Simulation summary

Formula & Space group & System & Method & Result & measured \\
\hline
Al1 Co1 F6 & R-3 & - & PET-OMat-S (machine-learned potential) & stiffness matrix element C44 52.02 GPa; isotropic Poisson ratio (VRH) 0.085; longitudinal wave velocity of the polycrystalline aggregate 4.990 km s⁻¹; transverse acoustic velocity v$_{T}$ in polycrystalline form 3.360 km s⁻¹; θ$_{D}$^el 477.9 K & - \\
1T-TiSe$_{2}$ & - & uniaxially strained by +1.5% along [11-20] & r²SCAN+D3(BJ) & cell volume per atom 21.9 Å^3/atom & unstrained TiSe2 (P-3m1): volume = 21.80 Å³/atom (diffraction) \\
CsRbCu2F6 & I422 & at 2 GPa & rVV10 & calculated E$_{gap}$ 0.00 eV & - \\
Mg2LuBiO6 & R3 & - & MACE-MPA-0 (machine-learned potential) & minimum optical phonon frequency ω$_{min}$ at the Γ point (imaginary modes negative) 130.9 cm⁻¹ & - \\